Computed values

HSE run on monoclinic Ba2O4Si (P21/m), Ge replacing Si (GeSi), 1 in every 8 substituted finished: calculated widest gap near the Fermi level = 5.905 eV, calculated gap between filled and empty levels = 5.905 eV
OFR2 run on tetragonal Co3Ru3TiW (P-4m2), Mg replacing Ti (MgTi), 1 in every 4 substituted (remark: doubtful: it includes the strain energy of another functional's geometry) finished: substitution energy = 2.1 eV
r²SCAN run on Ca2Pt4Zn3Sn (P-4m2), Al substituting for Zn (5-fold site), 1 in 12 finished: lattice constant a = 4.222 Å, lattice constant c = 10.82 Å, mean distance from the doped site to its 5 nearest neighbours = 2.455 Å, change in volume per atom = -0.089 %
r²SCAN+rVV10 run on Ti2CoPd (P4/mmm), (110) surface, 9.9 Å film (remark: doubtful) finished: work function = 4.1 eV
r²SCAN run on alpha-AuTi finished: density of states within about 0.4 eV of the Fermi level = 0.532 states/eV per atom
rVV10 run on In7GaSe8 (P3m1), neutral In vacancy (site 7 of 7), 48-atom cell, from the pure elements finished: defect formation energy = 2.3 eV
r²SCAN run on monoclinic CdMgTe2 (010) surface (Cm), thickness t = 6.9 Å finished: surface energy = 0.3 J/m2
HSE run on tetragonal CeRuSi3 (100) surface (I4mm), thickness t = 10.4 Å (remark: doubtful: it includes the strain energy of another functional's geometry) finished: surface energy = 1.6 J/m2
r²SCAN run on LaPtBN (P4/nmm), (100) surface, 7.6 Å film finished: work function = 3.0 eV
PBEsol+DMFT run on cubic Fe3Ge (Pm-3m) finished: largest lasting moment of a d shell in the paramagnet = 1.514 μB, largest instantaneous moment of a d shell = 2.178 μB
TM run on cubic MgPdPtTi (F-43m) finished: density of states within about 0.4 eV of the Fermi level = 0.766 states/eV per atom
r²SCAN run on monoclinic Cu2NiTi (010) surface (P21/m), thickness t = 3.8 Å finished: mean distance to the nearest neighbour = 2.294 Å, distance between the film's outermost nuclei = 2.159 Å, shortest distance between two atoms = 2.186 Å
HSE run on hexagonal BaSi2 (P6/mmm), Ca replacing Ba (CaBa), 1 in every 12 substituted finished: substitution energy = 0.5 eV
GGA-PBEsol run on tetragonal Ga2NiRh3 (110) surface (P4/mmm), thickness t = 6.3 Å finished: density of states within about 0.2 eV of the Fermi level = 0.887 states/eV per atom, spin polarisation near the Fermi level = -22.97 %, largest spin moment on one atom = 0.937 μB
MACE-MPA-0 (machine-learned potential) run on tetragonal Mn3NbTi2 (P4/mmm), neutral vacancy on the Mn sublattice (VMn) (next to 8 Ti), 24-atom supercell, elemental reference states finished: defect formation energy = 2.0 eV
GGA-PBEsol run on trigonal AgAl3Ni2 (P3m1), Cu replacing Ni (CuNi) (6-fold site), 1 in every 8 substituted finished: density of states within about 0.4 eV of the Fermi level = 0.492 states/eV per atom
GGA-PBEsol run on tetragonal PdSe (P42/m), Zr replacing Pd (ZrPd) (site 2 of 3), 1 in every 16 substituted finished: substitution energy = -2.0 eV
GGA-PBEsol run on Ga3Al5P4As4 (R3m), neutral Al-on-Ga antisite (next to 1 As and 3 P), 48-atom cell finished: calculated widest gap near the Fermi level = 0.950 eV, calculated gap between filled and empty levels = 0.950 eV
GGA-PBEsol run on WNi3 (I4/mmm) (remark: without LO-TO splitting) finished: top optical phonon = 269 cm-1
r²SCAN run on Hf3S4Se4Ti, 2D sheet finished: electron affinity = 5.5 eV
r²SCAN run on trigonal In3Pd2 (P-3m1) finished: lattice constant a = 4.549 Å, lattice constant c = 5.567 Å; vs observed: a = 4.537, c = 5.508 Å
LDA run on monoclinic B2Ba2MgS6 (100) surface (C2/m), thickness t = 14.9 Å finished: electron affinity = 2.9 eV
r²SCAN run on monoclinic Cs2K2Na4Se3Te (Pm) finished: mean electron mass = 0.27 m_e
GGA-PBEsol run on rhombohedral GaHf2N (11-20) surface (R-3m), thickness t = 4.8 Å finished: work function = 3.5 eV
r²SCAN run on monoclinic MoNiRu (010) surface (P21/m), thickness t = 4.2 Å finished: work function = 4.7 eV
r²SCAN run on hexagonal AlHfPt (P-62m) finished: density of states within about 0.4 eV of the Fermi level = 0.312 states/eV per atom
N12 run on orthorhombic Ca2O4Sn (Pbam), W replacing Sn (WSn), 1 in every 4 substituted finished: calculated widest gap near the Fermi level = 2.775 eV, calculated gap between filled and empty levels = 0.060 eV; vs observed: undoped Ca2O4Sn (Pbam): band gap = 5.05 eV
GGA-PBEsol run on tetragonal CP2Zn (I-42d) finished: hole mass (harmonic mean over directions) = 0.336 m_e
vdW-DF-cx run on hexagonal Fe3Si (P63/mmc) finished: density of states within about 0.4 eV of the Fermi level = 1.170 states/eV per atom, spin polarisation near the Fermi level = -15.38 %, largest spin moment on one atom = 1.471 μB; vs observed: Fe3Si (Fm-3m): ordered moment = 1.2 μB (for Fe)
revTPSS run on hexagonal H6HfK2 (10-10) surface (P-62m), thickness t = 16.3 Å finished: ionization energy = 4.1 eV
PBE0-1/3 run on Ni2Mo3O8 (P63mc), Sb substituting for Mo, 1 in 6 finished: calculated widest gap near the Fermi level = 2.577 eV, calculated gap between filled and empty levels = 2.577 eV, net spin moment of the cell = 7 μB, largest spin moment on one atom = 1.803 μB; vs observed: undoped Ni2Mo3O8 (polar hexagonal A2Mo3O8 (kamiokite type), P63mc): band gap = 1.7 eV (single crystal, optical transmittance)
CAM-B3LYP run on monoclinic F5MgNi (C2/c), neutral O interstitial (O_i), 28-atom supercell (remark: not the ground state) finished: calculated widest gap near the Fermi level = 6.005 eV, calculated gap between filled and empty levels = 6.005 eV, net spin moment of the cell = 4 μB, largest spin moment on one atom = 0.906 μB